- C₁₁H₅F₄NO (P-1): r2SCAN+rVV10 volume 9.9 Å³ per atom [lab value: volume 10.76 Å³/atom (295 K, diffraction)]